Within PBE+U, manganese cobalt oxide (Mn$_{7}$CoO$_{12}$) [#148] is found to have a magnetic moment of 1.5 μB/atom.
ilmenite NaSbO3 [R-3] was studied in DFT (PBEsol), where its lattice constant a equals 5.335 Å, its lattice constant c equals 16.02 Å, its density equals 4.863 g/cm³, its mean distance to the nearest neighbour equals 2.063 Å, its shortest distance from Sb to its first shell of neighbours equals 1.999 Å and its longest distance from Sb to its first shell of neighbours equals 2.028 Å. As measured, it has a = 5.301, c = 15.932 Å (brizziite) and a density of 4.82 g/cm³ (brizziite, specific gravity).
cadmium zinc oxide (CdZn$_{3}$O$_{4}$) [#38] (ε$_{biax}$ = +1% in the (001) plane, all other strains zero) was studied in DFT (PBE), where its calculated smallest direct gap equals 0.215 eV. In the lab, CdZn3O4 (alloy, P63mc) shows a band gap of 2.46 eV (film, near-band-edge luminescence).
Within PET-OMat-S (machine-learned potential), CsLaHf2Se6 [P-6m2] is found to have a formation energy of -1.3 eV/atom.
zinc scandium aluminum oxide (Zn$_{2}$ScAl$_{3}$O$_{8}$) [#166] was studied in mBJ, where its calculated band gap equals 5.5 eV.
Within DFT-LDA, WSeO$_{6}$ [#191] is found to have a volume of 14 Å³/atom.
Within DFT (PBE), lanthanum yttrium oxide (LaYO$_{3}$) [#156] ([1$\bar{1}$00] axis strained by +2.4%, remaining dimensions unchanged) is found to have a lowest optical phonon at the zone centre (negative if imaginary) of 108.6 cm⁻¹, a mean electronic relative permittivity of 4.606 and a long-wavelength refractive index (mean over directions) of 2.146.
YAl$_{2}$BSb$_{4}$ [#156] was studied in PET-OMAD-S (machine-learned potential), where its formation energy equals 0.1 eV/atom.
Within PBE+D3(BJ), TaWMo2Se8 [Pmm2] (+1.2% biaxial strain in the (010) plane) is found to have a lattice constant a of 3.357 Å, a lattice constant b of 12.57 Å, a lattice constant c of 5.822 Å, a density of 8.029 g/cm³, a mean distance to the nearest neighbour of 2.549 Å and a shortest distance from W to its first shell of neighbours of 2.543 Å.
yttrium indium nitride (YInN$_{2}$) [#123] was studied in DFT (PBEsol), where its elastic constant C44 equals 105.1 GPa, its Poisson's ratio (Hill average) equals 0.236, its longitudinal speed of sound in a polycrystal equals 6.599 km/s, its transverse speed of sound in a polycrystal equals 3.880 km/s and its elastic Debye temperature equals 534.5 K.
Within PBE+D3(BJ)+U, AgCu3O2 [Cmce] is found to have a calculated band gap of 0.5 eV.
Within DFT (PBE), SrGa2P2 [P63/mmc] is found to have an elastic constant C33 of 117.1 GPa, an elastic constant C44 of 43.73 GPa, a Poisson's ratio (Hill average) of 0.200, a longitudinal speed of sound in a polycrystal of 5.311 km/s, a transverse speed of sound in a polycrystal of 3.254 km/s and an elastic Debye temperature of 376.6 K.
palladium selenide (Pd$_{4}$Se) [#114] (ε$_{biax}$ = +1% in the (001) plane, all other strains zero) was studied in DFT (PBE), where its density of states within about 0.2 eV of the Fermi level equals 0.491 states/eV per atom.
AgBiSbI [R3m] was studied in r2SCAN+D4, where its lowest optical phonon at the zone centre (negative if imaginary) equals 36.23 cm⁻¹.
Within DFT (PBE), a nanosheet of tantalum sulfide (TaS$_{2}$) is found to have a lowest optical phonon at the zone centre (negative if imaginary) of 218.2 cm⁻¹.
Cr2SiO4 [Fddd] (-1.5% uniaxial strain along [001]) was studied in SevenNet-l3i5 (machine-learned potential), where its volume equals 11 Å³/atom. Experiment gives unstrained Cr2SiO4 (Fddd) a volume of 10.89 Å³/atom (diffraction).
aluminum tantalum niobium oxide (Al$_{2}$TaNbO$_{8}$) [#82] was studied in DFT (PBE), where its electron effective mass equals 3.02 m_e.
GeSiO4 [Pc] (+1.5% uniaxial strain along [010]) was studied in HSE06@PBE, where its calculated band gap equals 6.1 eV.
Within DFT (PBEsol), MgHgSe2 [R3m] is found to have a lowest optical phonon at the zone centre (negative if imaginary) of 31.21 cm⁻¹.
Within DFT-LDA, AlBNSb [#160] (remark: doubtful: it includes the strain energy of another functional's geometry) is found to have a formation energy of -0.1 eV/atom.
YCo2Si2 [I4/mmm] (on the lattice of LaCo2Si2) was studied in DFT (PBEsol), where its mean distance to the nearest neighbour equals 2.453 Å and its mean distance from the Y site to its 16 nearest neighbours equals 3.139 Å.
SiPCl [#1] (uniaxial [001] strain of +0.8%) was studied in PBE+D3(BJ) (remark: doubtful: it relaxed to a cell whose proportions differ from the given one's by over 8%), where its calculated smallest direct gap equals 0.756 eV.
Within PBE+U, Eu$_{2}$Cd$_{2}$SiP [#59] is found to have a volume of 25 Å³/atom.
Within r2SCAN+rVV10, ZnGeO2 [P4mm] (remark: doubtful) is found to have a hole mass (harmonic mean over directions) of 0.908 m_e.
Fe [#229] (Fmmm symmetry prior to relaxation) was studied in MEAM (force field), where its bulk modulus equals 173 GPa. When it is measured, the bulk modulus is 172 GPa (α, 293 K).
Within DFT (PBEsol), FeB-type TiSi (uniaxial [001] strain of +2.4%) is found to have a volume of 15 Å³/atom.
AlB$_{5}$N$_{6}$ [#38] was studied in PBE+D3(BJ), where its calculated smallest direct gap equals 2.814 eV.
Within DFT (PBE), Sr2ZrTiO6 [I4/m] (-3% biaxial strain in the (110) plane) (remark: doubtful) is found to have an electron effective mass of 0.80 m_e.
Within DFT (PBEsol), intermetallic TaRuAlCo [#47] is found to have a density of states within about 0.2 eV of the Fermi level of 0.649 states/eV per atom, a mean Fermi velocity of 3.178 10⁵ m/s, a spin polarisation near the Fermi level of 35.62 % and a largest spin moment on one atom of 0.585 μB.
Pd [Fm-3m] (-2% biaxial strain in the (001) plane) was studied in AM05, where its density of states within about 0.2 eV of the Fermi level equals 2.133 states/eV per atom and its mean Fermi velocity equals 2.932 10⁵ m/s.
Within DFT (PBE), Mn$_{4}$As$_{2}$P [#63] is found to have a magnetic moment of 1.3 μB/atom.
barium ruthenium oxide (Ba$_{3}$Ru$_{2}$O$_{7}$) [#139] was studied in DFT (PBE), where its magnetic moment equals 0.3 μB/atom.